In2Mn4O9 (C2/m, monoclinic) was studied in PBE+U, where its net magnetic moment equals 1.0 μB/atom. Within r²SCAN, Hf2ZrTiO8 (P-42m, tetragonal) ((001)-plane biaxial strain: +2.4%) is found to have a volume of 11 Å³/atom. Within r2SCAN+SOC, a two-dimensional (2D) nanosheet of MoReS4 (biaxially strained in plane by -3%) is found to have a work function of 4.6 eV. Within r²SCAN, spinel Lu2CdS4 ((001)-plane biaxial strain: -1.6%) is found to have a volume of 24 Å³/atom. As measured, unstrained Lu2CdS4 (Fd-3m) has a volume of 23.41 Å³/atom (diffraction). Within r²SCAN, BaSi2 (P6/mmm, hexagonal) is found to have a density of states within about 0.2 eV of the Fermi level of 0.594 states/eV per atom and a mean Fermi velocity of 5.793 10⁵ m/s. Pb3SnTi2O9 (P-3m1, trigonal) was studied in SevenNet-l3i5 (machine-learned potential), where its elastic constant C44 equals 71.23 GPa, its Poisson's ratio (Hill average) equals 0.247, its longitudinal speed of sound in a polycrystal equals 5.162 km/s, its transverse speed of sound in a polycrystal equals 2.993 km/s and its elastic Debye temperature equals 418.7 K. CuAu-ordered InGaP2 (P-4m2) (+1% biaxial strain in the (001) plane) was studied in GGA-PBE, where its lattice constant a equals 4.082 Å, its lattice constant c equals 5.708 Å, its density equals 4.302 g/cm³, its mean distance to the nearest neighbour equals 2.459 Å, its shortest distance from P to its first shell of neighbours equals 2.425 Å and its longest distance from P to its first shell of neighbours equals 2.560 Å. Ru4Co3Ni (P4/mmm, tetragonal) was studied in GGA-PBEsol, where its density of states within about 0.2 eV of the Fermi level equals 1.638 states/eV per atom, its spin polarisation near the Fermi level equals -35.59 % and its largest spin moment on one atom equals 1.430 μB.